| formula | space group | system | theory | remark | result | measured |
|---|---|---|---|---|---|---|
| Cs3KRb2O6 | Imm2 | +1.2% biaxial strain in the (001) plane | hybrid DFT (HSE06) | - | computed energy gap 3.11 eV | - |
| VMoNbS$_{6}$ | Cm, no. 8 | - | MS-B86bl | - | computed energy gap 0.00 eV | - |
| Sc$_{4}$NiPt$_{2}$Pd | R-3m, no. 166 | - | DFT (r2SCAN) | - | a 4.609 Å; unit-cell edge length c 22.58 Å; calculated density 8.814 g/cm3; mean distance to the closest neighbouring atom 2.779 Å | - |
| C$_{8}$H$_{12}$Cl$_{4}$N$_{4}$O$_{2}$V$_{2}$ | P-1, no. 2 | pressure: 1 GPa | LDA+U | - | largest local magnetic moment (spin contribution) 1.009 Bohr magnetons | - |
| ordered Cs$_{0.5}$Na$_{0.5}$TaO$_{3}$ | Amm2, no. 38 | - | DFT (PBEsol) | doubtful | directional harmonic mean hole mass ⟨1/m$_{h}$*⟩⁻¹ 1.708 m₀ | - |
| MgCdHg$_{4}$Se$_{2}$Te$_{4}$ | C2, no. 5 | - | MACE-MPA-0+D3(BJ) (machine-learned potential) | doubtful: it relaxed to a cell whose proportions differ from the given one's by over 8%; without LO-TO splitting | highest Γ-point phonon frequency 255 cm-1 | - |
| Mg2CdHg2Te5 | F222 | - | hybrid DFT (HSE06) | - | configurational energy (C222 ordering taken as zero) -2.268 meV atom⁻¹ | - |
| C38H40Cl6N6O2S2 | P-1 | at 1 GPa | DFT-LDA | doubtful: the cell isn't fully relaxed | cell volume per atom 9.3 Å³/atom | C38H40Cl6N6O2S2 (P-1) at ambient pressure: volume 11.05 Å³/atom (173 K, diffraction) |
| YCr2Si2 | I4/mmm | - | SCAN | - | magnetic moment per atom 0.00 μB/atom | - |
| Pb$_{3}$MgSe$_{4}$ | I4/mmm, no. 139 | - | evGW@r²SCAN | - | computed E$_{g}$^dir 0.896 eV; median of the optical transition energies 3.366 eV | - |
| RuCuP | F-43m, no. 216 | - | PET-OMat-S (machine-learned potential) | - | formation energy from the elements -0.24 eV/atom | - |
| Ti$_{2}$CoNiSi$_{2}$ | R3m, no. 160 | - | PET-OMat-S (machine-learned potential) | - | K$_{0}$ 141 GPa | - |
| C$_{2}$H$_{8}$ClNOSn | P-1, no. 2 | - | r²SCAN+D3(BJ) | - | cell volume per atom 11.4 Å³/atom | - |
| Ag2SSnTe3Zn | Cm | +2% biaxial strain in (001), no Poisson relaxation | hybrid DFT (HSE06) | - | computed energy gap 0.39 eV | - |
| Ca6SSe3Te2 | C2/m | - | DFT (PBEsol) | doubtful: two programs disagree under PBEsol | computed energy gap 1.47 eV | - |
| WRuCu | I4mm, no. 107 | - | r²SCAN+SOC | - | density of states within about 0.2 eV of the Fermi energy 0.878 states/eV per atom | - |